Calculated properties

Task: estimate the PW91 result for In2Au2O3S3 (C2) (remark: doubtful: it includes the strain energy of another functional's geometry).
Answer: formation energy -0.5 eV per atom

Q: What does PBEsol give for Cd1 Hg4 S5 (Imm2, No. 44) (remark: without LO-TO splitting)?
A: The top zone-centre optical mode is 280 cm-1.

Task: estimate the rev-vdW-DF2 result for Cu1 Ge1 O2 (P4/nmm, No. 129).
Answer: volume 13 Å^3/atom

Task: estimate the PBE result for B20 CoSi.
Answer: G$_{VRH}$ 117.0 GPa, polycrystalline Young's modulus (Hill) 298.0 GPa, elastic tensor component C$_{11}$ 368.0 GPa, elastic tensor component C$_{12}$ 145.5 GPa and elastic tensor component C$_{44}$ 120.9 GPa
Experiment gives it a C11 of 345.3 GPa (single crystal, 300 K), a C12 of 131.3 GPa (single crystal, 300 K) and a C44 of 118.5 GPa (single crystal, 6.5 K, sound velocities).